{"compound": "BeZnTe2", "space_group": "P3m1", "system": "-2.25% biaxial strain in the (0001) plane", "method": "r2SCAN", "isotropic average of the lattice thermal conductivity tensor at 300 K [W m-1 K-1]": 23.68, "κL perpendicular to c at 300 K [W m-1 K-1]": 25.88, "lattice thermal conductivity κL along c at 300 K [W m-1 K-1]": 19.29, "κl,avg (300 K, no isotope scattering) [W m-1 K-1]": 26.38}
{"compound": "AlGaIn2N4", "space_group": "No. 156", "method": "PET-OMat-S (machine-learned potential)", "isotropic average of the lattice thermal conductivity tensor at 300 K [W m-1 K-1]": 47.89, "κL perpendicular to c at 300 K [W m-1 K-1]": 55.32, "lattice thermal conductivity κL along c at 300 K [W m-1 K-1]": 33.02, "κl,avg (300 K, no isotope scattering) [W m-1 K-1]": 48.67}
{"compound": "aluminum antimonide (AlSb)", "lab value": "thermal conductivity 57 W/(m K) (300 K, handbook value)", "method": "r2SCAN", "isotropic average of the lattice thermal conductivity tensor at 300 K [W m-1 K-1]": 61.44, "κl,avg (300 K, no isotope scattering) [W m-1 K-1]": 64.90}
{"compound": "4H-zinc sulfide", "system": "+1.6% uniaxial strain along [0001]", "lab value": "unstrained ZnS (phase not stated): thermal conductivity 27 W/(m K) (polycrystal, CVD, multispectral grade), thermal conductivity 27 W/(m K) (grade ZnS(m)); unstrained ZnS (wurtzite, P63mc): thermal conductivity 27 W/(m K) (in the basal plane)", "method": "r2SCAN", "isotropic average of the lattice thermal conductivity tensor at 300 K [W m-1 K-1]": 28.49, "κL perpendicular to c at 300 K [W m-1 K-1]": 29.29, "lattice thermal conductivity κL along c at 300 K [W m-1 K-1]": 26.91, "κl,avg (300 K, no isotope scattering) [W m-1 K-1]": 30.82}